First-principles data

| compound | symmetry | theory | remark | cell volume per atom [Å³/atom] | experiment |
|---|---|---|---|---|---|
| C2 Ti1 W1 | R-3m, rhombohedral | PBEsol | - | 10.0 | - |
| Fe3Ni2 | C2/m | PBEsol | - | 10.9 | - |
| rock salt NiO | - | PBE | not the ground state; doubtful | 9.4 | volume 9.08 Å³/atom (diffraction) |
| Gd2 O2 Se1 | I4/mmm, tetragonal | MACE-MPA-0 (machine-learned potential) | - | 18.5 | Gd2 O2 Se1 (P-3m1): volume 17.81 Å³/atom (diffraction) |
| In6 O12 W1 | R-3, rhombohedral | r²SCAN | - | 12.4 | volume 12.19 Å³/atom (diffraction) |
| 2H graphite (C) | - | r2SCAN+rVV10 | - | 8.7 | volume 8.82 Å³/atom (diffraction) |
| Hf1 Zr1 | P-6m2, hexagonal | r²SCAN | - | 22.9 | - |
| CdO | F-43m | PBE+D3 | - | 16.9 | CdO (Fm-3m): volume 12.94 Å³/atom (diffraction) |